Computed values

When CaAl2Si2-type BaCd2As2 in P-3m1 is calculated with HSE06@PBE, the calculated min. direct gap is 0.927 eV. Experiment gives it a band gap of 0.73 eV (powder, photoluminescence).
We ran GW (G0W0 from PBEsol) on wurtzite BeO in P6<sub>3</sub>mc (-0.5% (0001) biaxial strain) and found that its calculated min. direct gap is 10.49 eV. Measurements on unstrained BeO (P63mc) find a band gap of 10.5 eV (300 K, average over anisotropy).
We ran LAK on a 2D form of NaBiCl<sub>4</sub> and found that its calculated min. direct gap is 3.684 eV.
When HfSnGe4Si2O16 in C2/m (+3% shear strain between [001] and [010]) is calculated with DFT (PBEsol), the calculated min. direct gap is 2.125 eV.
When a sheet of WMoSe4 (+2.25% uniaxial strain in its plane, at right angles to a shortest lattice vector, other dimensions held) is calculated with GFN1-xTB (tight binding), the calculated min. direct gap is 1.499 eV.
When WMoSe2Te2 in P-6m2 is calculated with DFT-LDA, the calculated min. direct gap is 0.459 eV.
When ordered MoSe<sub>1.5</sub>Te<sub>0.5</sub> in P3m1 (-3% (0001) biaxial strain) is calculated with rev-vdW-DF2, the calculated min. direct gap is 1.042 eV. In experiments on MoSe1.5Te0.5 (alloy, P63/mmc), the optical gap is 1.42 eV (1 layer, photoluminescence peak).
When HgZnSn2O6 in R3 is calculated with HSE06@PBE, the calculated min. direct gap is 2.070 eV.